{"compound": "AuAg₂Cu₂In₇", "space_group": "#3", "system": "at 4 GPa", "method": "PBEsol", "average volume per atom [A^3/atom]": 19}
{"compound": "CuPt-ordered GaAlAs₂", "system": "-0.75% uniaxial strain along [0001]", "method": "GFN1-xTB (tight binding)", "average volume per atom [A^3/atom]": 23}
{"compound": "silicon", "space_group": "#221", "system": "started as Pm-3m", "method": "optB88-vdW", "average volume per atom [A^3/atom]": 17, "experiment": "Si (Fd-3m): volume = 20.02 Å³/atom (300 K, diffraction)"}
{"compound": "Ba₃ZrHf₂O₉", "space_group": "#123", "system": "+3% uniaxial strain along [001]", "method": "LDA", "average volume per atom [A^3/atom]": 14}
{"compound": "In₂GaAlP₄", "space_group": "#25", "method": "PET-OMAD-S (machine-learned potential)", "average volume per atom [A^3/atom]": 23}
{"compound": "Mg₃BiPAs₂", "space_group": "#187", "system": "at 0.5 GPa", "method": "r2SCAN", "average volume per atom [A^3/atom]": 29}
{"compound": "lonsdaleite (carbon)", "space_group": "#194", "method": "rSCAN", "average volume per atom [A^3/atom]": 6, "experiment": "volume = 5.66 Å³/atom (diffraction)"}
{"compound": "4H-SiC", "space_group": "P63mc", "method": "CHGNet 0.3.0 (machine-learned potential)", "average volume per atom [A^3/atom]": 10, "experiment": "SiC (27-layer polytype, R3m): volume = 10.34 Å³/atom (diffraction)"}
{"compound": "YGa₂AlN₄", "space_group": "#6", "system": "+0.8% biaxial strain in the (001) plane", "method": "PET-OMAD-S (machine-learned potential)", "average volume per atom [A^3/atom]": 13}
{"compound": "lithium hydroxide", "space_group": "#129", "system": "-1.5% uniaxial strain along [100]", "method": "MACE-MPA-0+D3(BJ) (machine-learned potential)", "average volume per atom [A^3/atom]": 9, "experiment": "unstrained LiOH (P4/nmm): volume = 9.08 Å³/atom (diffraction)"}
{"compound": "LaTaO₂S₂", "space_group": "#166", "method": "SevenNet-0 (machine-learned potential)", "average volume per atom [A^3/atom]": 17}
{"compound": "Ru₆MoSi₆", "space_group": "#191", "method": "r2SCAN", "average volume per atom [A^3/atom]": 14}
{"compound": "RbKAu2", "space_group": "Fm-3m", "system": "at 2 GPa", "method": "AM05", "average volume per atom [A^3/atom]": 29}
{"compound": "cobalt monosilicide", "space_group": "#194", "system": "started as NiAs type", "method": "LDA", "average volume per atom [A^3/atom]": 12}
{"compound": "indium phosphide", "system": "+1.6% uniaxial strain along [001]", "method": "Vashishta (force field)", "average volume per atom [A^3/atom]": 25, "experiment": "unstrained InP (F-43m): volume = 25.27 Å³/atom (diffraction)"}
{"compound": "Zr₂SiC₃", "space_group": "#8", "method": "PBEsol", "average volume per atom [A^3/atom]": 12}
{"compound": "Pt₂PdNiSi₄", "space_group": "#6", "method": "PET-OMat-S (machine-learned potential)", "average volume per atom [A^3/atom]": 15}
{"compound": "MnCoPd₃Ni₃", "space_group": "#115", "system": "-0.5% biaxial strain in the (001) plane", "method": "PBEsol", "average volume per atom [A^3/atom]": 12}
{"compound": "KNaO", "space_group": "#216", "method": "PBE", "average volume per atom [A^3/atom]": 19}
{"compound": "Sr3TiFeO6", "space_group": "R-3c", "method": "PBE+U", "average volume per atom [A^3/atom]": 14}
{"compound": "K₂ZrMoS₆", "space_group": "#123", "system": "at 6 GPa", "method": "r2SCAN", "average volume per atom [A^3/atom]": 22}
{"compound": "YNiAl", "space_group": "#189", "method": "SevenNet-l3i5 (machine-learned potential)", "average volume per atom [A^3/atom]": 18}
{"compound": "gold", "system": "+0.8% uniaxial strain along [001]", "method": "PET-OMat-S (machine-learned potential)", "average volume per atom [A^3/atom]": 18, "experiment": "unstrained Au (Fm-3m): volume = 16.88 Å³/atom (293 K, diffraction)"}
{"compound": "In₆Te", "space_group": "#166", "method": "PBEsol", "average volume per atom [A^3/atom]": 35}